DFT results

HSE06 gives tetragonal Ta₃Mo₃C₄ [P4mm, #99] (remark: doubtful: it includes the strain energy of another functional's geometry) a heat of formation of -0.36 eV atom⁻¹. When Pt3Al (P4/mbm) is measured, the formation enthalpy is -280 kJ/mol (quoted from the de Boer 1988 and Pretorius 1991 compilations). LDA predicts that tetragonal Pt₃Al [P4/mbm, #127] (remark: doubtful: it includes the strain energy of another functional's geometry) has a heat of formation of -0.72 eV atom⁻¹. PBEsol predicts that triclinic ordered CdBe₂Se₂.₅S₀.₅ [P1, #1] has a heat of formation of -0.71 eV atom⁻¹. LAK predicts that monoclinic Al₅S₆ [C2/m, #12] (remark: doubtful: it includes the strain energy of another functional's geometry) has a heat of formation of -0.78 eV atom⁻¹. MACE-MPA-0 (machine-learned potential) predicts that monoclinic Ba₄SrMg₃Si₄ [Pm, #6] has a heat of formation of -0.33 eV atom⁻¹. MS-PBEl predicts that cubic MgTb [Pm3̄m, #221] (remark: doubtful: it includes the strain energy of another functional's geometry) has a heat of formation of -0.03 eV atom⁻¹. LDA gives 1T-PdSe2 [P-3m1] (remark: doubtful: it includes the strain energy of another functional's geometry) a heat of formation of -0.31 eV atom⁻¹. MS0 predicts that Sc5RhAu4 [P4/mmm] (remark: doubtful: it includes the strain energy of another functional's geometry) has a heat of formation of -0.99 eV atom⁻¹. PBEsol predicts that Ba2SrAg [Pnma] has a heat of formation of -0.13 eV atom⁻¹. r2SCAN predicts that rhombohedral La₃YNi₁₄ [R3m, #160] has a heat of formation of -0.27 eV atom⁻¹. r2SCAN predicts that rhombohedral Sc₄IrCoNi₂ [R3̄m, #166] has a heat of formation of -0.60 eV atom⁻¹. WC gives orthorhombic ordered In₀.₇₅Ga₀.₂₅As [Amm2, #38] a heat of formation of -0.14 eV atom⁻¹. SOGGA predicts that Hg6ZnCd5Se4Te8 [Fmm2] (remark: doubtful: it includes the strain energy of another functional's geometry) has a heat of formation of -0.26 eV atom⁻¹. PBEsol gives CaAuInGa [C2/m] a heat of formation of -0.60 eV atom⁻¹. HSE06 predicts that monoclinic PtNiSi₂ [P2₁/m, #11] has a heat of formation of -0.67 eV atom⁻¹. PBEsol predicts that orthorhombic BaSr₂Ga₂Si₂ [Immm, #71] has a heat of formation of -0.51 eV atom⁻¹. rVV10 predicts that MgMoF6 [C2/m] has a heat of formation of -2.95 eV atom⁻¹. MACE-MPA-0 (machine-learned potential) gives orthorhombic Pb₄SnSe₂STe₂ [Amm2, #38] a heat of formation of -0.45 eV atom⁻¹. PBEsol predicts that cubic Ag₄GeSb₃ [Pm3̄m, #221] has a heat of formation of 0.22 eV atom⁻¹. mBEEF predicts that Ta4Ni3PtSi4 [P-43m] has a heat of formation of -0.33 eV atom⁻¹. HSE06 gives Pb5Ge3O11 [P3] (remark: doubtful: it includes the strain energy of another functional's geometry) a heat of formation of -1.47 eV atom⁻¹. HSE06 predicts that tetragonal BaIr₄Si₄ [I4/m, #87] (remark: doubtful: it includes the strain energy of another functional's geometry) has a heat of formation of -0.88 eV atom⁻¹. PBEsol predicts that hexagonal Nb₂V₃Rh [P6₃/mmc, #194] has a heat of formation of -0.23 eV atom⁻¹. rVV10 gives Hf2ZrS4Se2 [Cm] a heat of formation of -1.56 eV atom⁻¹.